First-principles data

Q: What does DFT-PBE give for O substituting for As in a sheet of BAs (1 in 16) (remark: doubtful: it includes the strain energy of another functional's geometry)?
A: The ΔE_sub is 0.08 eV.

Task: estimate the DFT-PBEsol result for the (11-20) surface of CdGeN2 (space group P3m1) (8.2 Å film).
Answer: ionization potential (IP) 5.05 eV

Q: What does HSE06@PBE give for a (010)-oriented monoclinic InAlO3 surface (space group Cc, monoclinic) (9.2 Å thin film)?
A: The ionization potential (IP) is 7.93 eV.

Task: estimate the DFT (LDA) result for monoclinic Mg6P2SbAs (space group C2/m, monoclinic).
Answer: electronic DOS in a window of about ±0.4 eV centered on the Fermi energy 0.125 states/eV per atom

Task: estimate the PET-MAD-S 1.6 (machine-learned potential) result for rhombohedral InGaS3 (space group R32, rhombohedral).
Answer: volume per atom 20.2 Å3/atom

Q: What does DFT-r2SCAN give for the (11-20) surface of InAlPSb (space group R3m) (8.6 Å film)?
A: The CBM depth below vacuum is 3.92 eV.

In experiments on the (110) surface of ZnSe (F-43m), the electron affinity is 4.12 eV ((110) face, photoemission ionisation energy minus band gap).
Q: What does DFT (LDA) give for a (110)-oriented ZnSe surface (6.1 Å thin film)?
A: The CBM depth below vacuum is 4.19 eV.

Q: What does MACE-MPA-0 (machine-learned potential) give for a substitutional B impurity at the N site in rock salt HfN (1/16 substitution)?
A: The ΔE_sub is 1.52 eV.